{"formula": "FrCu3S2", "sg": "No. 164", "case": "neutral francium vacancy defect, calculated in a cell of 36 atoms", "xc": "HSE06", "computed widest band gap in the vicinity of the Fermi level [eV]": 2.998}
{"formula": "Hf4MoPd3", "sg": "No. 123", "case": "(110)-oriented surface, d_slab = 4.6 Å", "xc": "PBEsol", "computed band gap [eV]": 0.00}
{"formula": "Pb4SnSeTe4", "sg": "No. 166", "case": "(11-20)-oriented surface, d_slab = 9.0 Å", "xc": "HSE06", "computed lowest direct bandgap [eV]": 1.332}
{"formula": "Pt2S3Se", "sg": "No. 8", "case": "two-dimensional (2D) nanosheet, 1 monolayer", "xc": "rVV10", "cleavage energy Ecl [J m⁻²]": 0.49}
{"formula": "β-arsenic(III) telluride", "sg": "No. 166", "case": "boron substituting for tellurium (6-fold site), 1 of 21 replaced", "xc": "r2SCAN+D3(BJ)", "ΔV_atom/V_atom [%]": -1.254}
{"formula": "CaYIr", "sg": "No. 216", "xc": "PBEsol", "Hill-averaged shear modulus GH [GPa]": 20.86, "modulus of elasticity (Hill average) [GPa]": 56.99, "elastic modulus C11 [GPa]": 142.7, "elastic modulus C12 [GPa]": 34.72, "elastic modulus C44 [GPa]": 9.63, "Poisson's ratio (Hill)": 0.366}
{"formula": "CaMg6Cu6", "sg": "C2/m", "case": "Fe substituting for Cu (site 2 of 2), 1 in 12", "xc": "optB88-vdW", "density of states within about 0.4 eV of the Fermi energy [states/eV per atom]": 0.465, "spin polarization near the Fermi level [%]": -11.40, "total spin moment per cell [μ_B]": 2.295, "maximum local spin moment [μ_B]": 2.431}
{"formula": "corundum-type gallia", "case": "scandium substituting for gallium, 1 of 16 replaced", "xc": "r2SCAN", "unit-cell edge length a [Å]": 5.006, "cell length c [Å]": 13.51, "average distance from the impurity site to the 6 nearest atoms [Å]": 2.086, "ΔV_atom/V_atom [%]": 1.351}
{"formula": "Ca2Ni3O8", "sg": "C2/m", "case": "(110) surface, 5.0 Å film", "xc": "HSEsol", "remark": "doubtful: it includes the strain energy of another functional's geometry", "surface energy γ [J m⁻²]": 1.25}
{"formula": "TiClI2", "sg": "No. 63", "case": "neutral chlorine vacancy defect, calculated in a cell of 32 atoms", "xc": "r2SCAN+D3(BJ)", "remark": "doubtful", "total spin moment per cell [μ_B]": 9}
{"formula": "α-molybdic oxide", "sg": "No. 62", "case": "zirconium substituting for molybdenum, 12.5% Zr substitution", "lab value": "undoped MoO3 (orthorhombic alpha-MoO3, Pnma): band gap 3.2 eV", "xc": "r2SCAN+rVV10", "computed widest band gap in the vicinity of the Fermi level [eV]": 0.957, "computed energy separation between the highest filled and lowest empty states [eV]": 0.559}
{"formula": "Ag2V3S6Te", "sg": "P-62m", "xc": "PBEsol+DMFT", "maximum dynamically screened moment of a d shell in the paramagnetic state [μ_B]": 0.297, "largest unscreened (instantaneous) d-shell local moment [μ_B]": 1.828}
{"formula": "FeBi2F8", "sg": "C2/m", "case": "(001) surface, 8.8 Å film", "xc": "r2SCAN", "magnetic moment [Bohr magnetons per atom]": 0.36}
{"formula": "Nb4Fe2NiPtSn4", "sg": "No. 82", "xc": "r2SCAN", "electron effective mass m* [m_e]": 0.82}
{"formula": "TiMo2S6", "sg": "Cm", "case": "Sb substituting for Mo (site 2 of 2), 1 in 6", "xc": "r2SCAN+D3(BJ)", "density of states within about 0.4 eV of the Fermi energy [states/eV per atom]": 0.317}
{"formula": "BaAuAl6", "sg": "No. 123", "case": "neutral aluminum vacancy defect (9-fold site), calculated in a cell of 32 atoms", "xc": "r2SCAN", "density of states within about 0.4 eV of the Fermi energy [states/eV per atom]": 0.271}